First-principles data

GGA-PBEsol gives In$_{2}$Ga$_{2}$As$_{3}$Sb (Pm, no. 6) a formation enthalpy of -0.18 eV atom⁻¹.

GW (G0W0 from PBE) predicts that CaF2 (Fm-3m) (+1% biaxial strain in the (001) plane) has a theoretical bandgap of 10.18 eV. Experimentally, unstrained CaF2 (Fm-3m) has a band gap of 11.8 eV.

rev-vdW-DF2 gives MnBi$_{2}$Te$_{4}$ (R$\bar{3}$m, no. 166) ((0001) biaxial strain, ε = +3%) a cell volume per atom of 32.4 Å^3/atom. Experiment gives unstrained MnBi2Te4 (R-3m) a volume of 31.69 Å³/atom (diffraction).

SevenNet-0 (machine-learned potential) predicts that KLiTaNbO$_{6}$ (R3, no. 146) has a frequency of the lowest Γ-point optical mode (negative values denote imaginary frequencies) of 38.08 1/cm.

PBE+D3(BJ) predicts that InGaSSe (P-6m2) has a cell volume per atom of 25.3 Å^3/atom.

HSE06 gives hafnium(IV) silicate (Cmmm, no. 65) a theoretical bandgap of 3.56 eV. Measurements on HfSiO4 (amorphous) find a band gap of 6.0 eV.

MACE-MPA-0 (machine-learned potential) gives Ni$_{2}$GeSi (P4/mmm, no. 123) (remark: without LO-TO splitting) a highest phonon wavenumber at q = 0 (without LO–TO splitting) of 319 1/cm.

LDA gives IrWO5 (Amm2) a mean density of states in a window of roughly ±0.2 eV centred on E$_{F}$ of 0.233 states/eV per atom.

GGA-PBE gives Nb$_{5}$Ni$_{4}$Si$_{4}$ (I4/m, no. 87) a lattice parameter along the a axis of 10.15 Å and a c of 3.566 Å.

HSE06@PBE gives Ga$_{3}$P$_{2}$As (P3m1, no. 156) ((0001) biaxial strain, ε = -0.8%) a theoretical E$_{g}$^dir of 2.180 eV.

GGA-PBEsol gives Fe2AsCl (P-6m2) a formation enthalpy of 0.04 eV atom⁻¹.

GGA-PBE predicts that NbCrCN (P3m1, no. 156) (cell parameters taken from NbMoCN) (remark: doubtful) has a mean density of states in a window of roughly ±0.2 eV centred on E$_{F}$ of 0.523 states/eV per atom and an average Fermi velocity of 2.226 10⁵ m/s.

PET-OMat-S (machine-learned potential) gives Fe$_{2}$Sn (Cmmm, no. 65) (remark: doubtful: it relaxed to a cell whose proportions differ from the given one's by over 8%) a cell volume per atom of 15.2 Å^3/atom. Experiment gives Fe2Sn (P63/mmc) a volume of 13.45 Å³/atom (diffraction).

GGA-PBE gives Ti$_{2}$RuFe (P4/mmm, no. 123) (remark: doubtful) a mean density of states in a window of roughly ±0.2 eV centred on E$_{F}$ of 0.343 states/eV per atom.

GGA-PBEsol gives Mg$_{10}$TlIn (C2, no. 5) ((001) biaxial strain, ε = -1.2%) a cell volume per atom of 22.3 Å^3/atom.

GGA-PBE predicts that GaAl$_{2}$As$_{3}$ (Cm, no. 8) (Cm chemical order, 39% hetero-pairs) has a formation enthalpy of -0.45 eV atom⁻¹.

SevenNet-l3i5 (machine-learned potential) gives ZnScGaO$_{4}$ (R3m, no. 160) a cell volume per atom of 11.7 Å^3/atom.

GGA-PBE gives BST 50/50 (R3m, no. 160) a lattice parameter along the a axis of 5.658 Å, a c of 13.95 Å, a density of 5.366 g/cm^3, a mean nearest-neighbor separation of 2.050 Å, a d$_{min}$(Ti–first shell) of 1.880 Å and a largest Ti–ligand distance in the first coordination shell of 1.882 Å.

GGA-PBE gives NaCl-type gadolinium(III) nitride (at a pressure of 12 GPa) a mean density of states in a window of roughly ±0.2 eV centred on E$_{F}$ of 0.058 states/eV per atom, a spin polarization ratio near the Fermi energy of 68.10 % and a maximum local spin moment of 7.122 μB. As measured, GdN (Fm-3m) has an ordered moment of 7 μB (film, 79.4 nm, for Gd, SQUID saturation magnetisation).

WC predicts that CuPt-ordered InGaSb$_{2}$ (R3m, no. 160) ((0001) biaxial strain, ε = -1%) has a theoretical bandgap of 0.00 eV. Experiment gives unstrained Ga0.5In0.5Sb (alloy, F-43m) a band gap of 0.43 eV.

PBE0@PBE predicts that tetragonal bismuth(III) oxyiodide has a theoretical bandgap of 3.06 eV. In the lab, BiOI (P4/nmm) shows a band gap of 1.77 eV.

LDA gives ScGe$_{2}$SbTe$_{5}$ (P3m1, no. 156) ((10$\bar{1}$0) biaxial strain, ε = -0.5%) a harmonic mean of the directional hole effective masses of 0.101 m_e.

MACE-MPA-0 (machine-learned potential) predicts that Mn$_{5}$CuSe$_{6}$ (R$\bar{3}$, no. 148) (remark: not the ground state) has a formation enthalpy of -0.37 eV atom⁻¹.

LAK predicts that Cu3Au-type Ni$_{3}$Pt has a mean density of states in a window of roughly ±0.2 eV centred on E$_{F}$ of 1.153 states/eV per atom, a spin polarization ratio near the Fermi energy of -75.83 % and a maximum local spin moment of 0.992 μB.

WC gives a free-standing 2D crystal of tungsten(IV) telluride (in-plane ε$_{xx}$ = ε$_{yy}$ = +2%) (remark: without LO-TO splitting) a highest phonon wavenumber at q = 0 (without LO–TO splitting) of 238 1/cm.

GGA-PBEsol predicts that GeSi$_{4}$ (R3m, no. 160) (uniaxial strain ε = +1% along [0001]) has a cell volume per atom of 20.7 Å^3/atom.

r²SCAN predicts that LaAlSc$_{2}$O$_{6}$ (P$\bar{3}$m1, no. 164) has a density of 4.447 g/cm^3, a mean nearest-neighbor separation of 2.097 Å, a lattice parameter along the a axis of 3.494 Å, a c of 12.42 Å and a mean distance d$_{avg}$ of the 6 nearest atoms from the Al site of 2.169 Å.

LDA predicts that BiVN$_{2}$F$_{2}$ (Cmmm, no. 65) has a net magnetization of 0.16 μB/atom.

GGA-PBE predicts that V$_{2}$SeTe$_{3}$ (P$\bar{3}$m1, no. 164) (cell parameters taken from W$_{2}$SeTe$_{3}$) has a net magnetization of 0.30 μB/atom.

GGA-PBEsol predicts that In$_{2}$Al$_{2}$AsSb$_{3}$ (Pmm2, no. 25) has a harmonic mean of the directional hole effective masses of 0.072 m_e, a G$_{VRH}$ of 25.56 GPa, an isotropic Young's modulus in the Voigt–Reuss–Hill (VRH) scheme of 65.75 GPa, a Poisson's ratio (Hill) of 0.286 and an empirical-model Hv of 3.860 GPa.

PBE+U predicts that cubic PbZrO3 (Pm-3m) has a cell volume per atom of 14.7 Å^3/atom. Experimentally, PbZrO3 (Pbam) has a volume of 14.25 Å³/atom (300 K, diffraction).

GGA-PBE gives wurtzite CdS (P63mc) (+1.5% biaxial strain in the (0001) plane, other dimensions held) a frequency of the lowest Γ-point optical mode (negative values denote imaginary frequencies) of 45.41 1/cm.